| Compound | Space group | System | Method | Calculated largest energy gap near the Fermi level [eV] | Calculated occupied-unoccupied gap [eV] | expt. |
|---|---|---|---|---|---|---|
| potassium yttrium tetrafluoride | R-3m | - | PBE0@PBE | 10.02 | 10.02 | - |
| antimony sulfoiodide | Pnma | - | PBE+D3(BJ) | 1.558 | 1.558 | band gap 1.88 eV |
| ordered ZnSe$_{0.5}$Te$_{0.5}$ | R3m | substitutional arsenic on the selenium site, 1 of 7 replaced | DFT (PBEsol) | 0.689 | 0.000 | undoped ZnSe0.5Te0.5 (alloy, F-43m): band gap 2.3 eV |
| In2GaAlO6 | P-6m2 | - | r2SCAN meta-GGA | 2.514 | 2.514 | - |